DFT-r2SCAN predicts that CaZnO2 (calcium zinc oxide) (R3m) (R3m atomic arrangement with 38% mixed pairs) has a mass per unit volume of 4.937 g/cc, a mean NN distance of 2.238 Å, a cell length a of 3.225 Å and a lattice constant c of 61.60 Å.
rSCAN gives Sn2ZrTiO6 (tin zirconium titanium oxide) (P4mm) a theoretical E_gap of 1.8 eV.
DFT-r2SCAN predicts that SnWO5 (tin tungsten oxide) (Pm) (+2.25% (010) biaxial strain) has a cell length a of 3.878 Å, a lattice parameter b of 3.756 Å, a lattice constant c of 6.846 Å, a mass per unit volume of 6.426 g/cc, a mean NN distance of 1.894 Å and a shortest center-to-vertex distance in the W coordination polyhedron of 1.811 Å.
DFT-PBEsol predicts that Cr2O3 (R-3c) (-1% biaxial strain in the (10-10) plane) (remark: doubtful) has a direction-averaged hole mass mh (harmonic mean) of 5.383 m₀.
DFT-PBE gives K3S2O (P3) (+0.8% (0001) biaxial strain) a cell length a of 8.321 Å, a lattice constant c of 5.502 Å, a mass per unit volume of 1.987 g/cc, a mean NN distance of 2.291 Å, a shortest center-to-vertex distance in the K coordination polyhedron of 2.689 Å and a longest center-to-vertex distance in the K coordination polyhedron of 2.772 Å.
PBE+U gives FeLi2C2O6 (P2_1/c) a mean atomic volume of 13 Å³/atom.
DFT (LDA) predicts that TiTaSi2 (titanium tantalum silicide) (P-6m2) has a theoretical E_gap of 0.0 eV.
DFT-r2SCAN gives LiPdGa2 intermetallic (Fm-3m) a near-Fermi-level density of states (DOS, window half-width ≈ 0.2 eV) of 0.213 states/eV per atom and an average Fermi velocity of 11.22 10⁵ m/s.
DFT-HSE06 predicts that Cd4SSe2Te (Pm) has a theoretical E_gap of 1.4 eV.
DFT (LDA) predicts that CuAl2-type FeZr2 (uniaxial strain ε = +1% along [100]) has a near-Fermi-level density of states (DOS, window half-width ≈ 0.2 eV) of 1.016 states/eV per atom.
PET-OMat-S (machine-learned potential) gives SnTiS4 (tin titanium sulfide) (P-4m2) a mean atomic volume of 21 Å³/atom.
PBE+U predicts that Na2CoCrO4 (sodium cobalt chromium oxide) (C2/c) has a mean atomic volume of 10 Å³/atom.
GFN1-xTB (tight binding) predicts that 4H-Ag (P6_3/mmc) has a mean atomic volume of 19 Å³/atom. In the lab, it shows a volume of 18.04 Å³/atom (diffraction).
DFT-PBEsol predicts that ZrSi3C2Ge2 (Amm2) (under 10 GPa pressure) has a cell length a of 3.109 Å, a lattice parameter b of 5.943 Å, a lattice constant c of 12.91 Å, a mass per unit volume of 4.799 g/cc, a mean NN distance of 2.017 Å and an average nearest-neighbor distance at the 2-coordinate Zr site of 2.126 Å.
SCAN gives W3GeSi5 (Fmm2) (under 4 GPa pressure) (remark: doubtful: the average over energy may be far from the value at the Fermi level itself, and can even change the other way) a near-Fermi-level density of states (DOS, window half-width ≈ 0.2 eV) of 0.067 states/eV per atom.
PBE+D2 gives Sn6O (P-31c) a theoretical E_gap of 0.0 eV.
GW (G₀W₀@PBE) predicts that HInO2 (Pmn2_1) has a theoretical Eg^dir of 3.477 eV. Measurements on it find an optical gap of 3.7 eV (at an unstated temperature, by diffuse reflectance, on a powder).
DFT-PBE gives Nb2CuCo intermetallic (P4/mmm) (uniaxial strain ε = -1% along [110]) a cell length a of 2.763 Å, a lattice constant c of 7.676 Å, a mass per unit volume of 8.739 g/cc, a mean NN distance of 2.678 Å, a shortest center-to-vertex distance in the Co coordination polyhedron of 2.650 Å and a longest center-to-vertex distance in the Co coordination polyhedron of 2.763 Å.
PET-MAD-S 1.6 (machine-learned potential) gives Mo2S3Se (Cm) (remark: doubtful: it includes the strain energy of another functional's geometry) a formation energy per atom of -0.9 eV per atom.
DFT-PBEsol gives Pb2SnSe3 (lead tin selenide) (Pmmm) (under 3 GPa pressure) a longest center-to-vertex distance in the Pb coordination polyhedron of 3.174 Å and a volume change of -4.609 %.
DFT (LDA) gives ZrHfO4 (Pmmn) (remark: without LO-TO splitting) a highest optical phonon frequency at Γ of 675 cm⁻¹.
HSE06@PBE predicts that SnGe3O8 (Immm) (uniaxial strain ε = +2.4% along [010]) has a theoretical Eg^dir of 2.865 eV.
DFT-PBE predicts that Cd3S2Se (P3m1) (-3% (0001) biaxial strain) has a frequency of the lowest Γ-point optical mode (negative values denote imaginary frequencies) of 33.86 cm⁻¹.
DFT-PBEsol gives Y2GeO5 (C2/c) (+2.4% biaxial strain in (100), no Poisson relaxation) a theoretical Eg^dir of 4.047 eV.